First-principles data

Compound, Symmetry, experimental value, Method, Remark, Energy of formation [eV/atom]
full-Heusler Ru₂TiSi, -, -, LDA, -, -0.92
Cr3Si-type Mo₃Si, -, "formation enthalpy -125.2 kJ/mol (298 K, combustion calorimetry)", optB88-vdW, -, -0.25
FePS₃, "C2/m, no. 12", -, r2SCANh, -, -0.51
InTe-II, -, InTe (I4/mcm): formation enthalpy -17.2 kcal/mol (298 K), MS2, -, -0.28
Sm₂Ti₂O₅S₂, "I4/mmm, no. 139", -, PBEsol, -, -2.98
orthorhombic BiTaO₄, -, -, RPBE, -, -2.07
orthorhombic BaBr2, Pnma, formation enthalpy -755.3 kJ/mol (298 K), vdW-DF-cx, -, -2.31
PtHg, P4/mmm, -, RPBE, -, 0.21
orthorhombic ZnSb, "Pbca, no. 61", formation enthalpy -14.6 kJ/mol, HSEsol, -, -0.08
HgCl2, Pnma, "formation enthalpy -55 kcal/mol (HgCl2 type, 298 K)", PBE, it relaxed far from the starting structure, -0.66
AgTe, Pnma, -, rev-vdW-DF2, -, -0.01
NaSc(SeO₃)₂, "Pnma, no. 62", -, optB86b-vdW, -, -1.84
intermetallic HoPt₃, "Pm3̄m, no. 221", -, LAK, -, -1.06
inverse spinel MgIn₂S₄, "Imma, no. 74", -, vdW-DF-cx, -, -0.88
intermetallic ScPd, "Pm3̄m, no. 221", "formation enthalpy -178 kJ/mol (give or take 0.023, by direct synthesis calorimetry)", r2SCAN+D4, -, -0.91
HfNiSn half-Heusler, -, -, optB86b-vdW, -, -0.65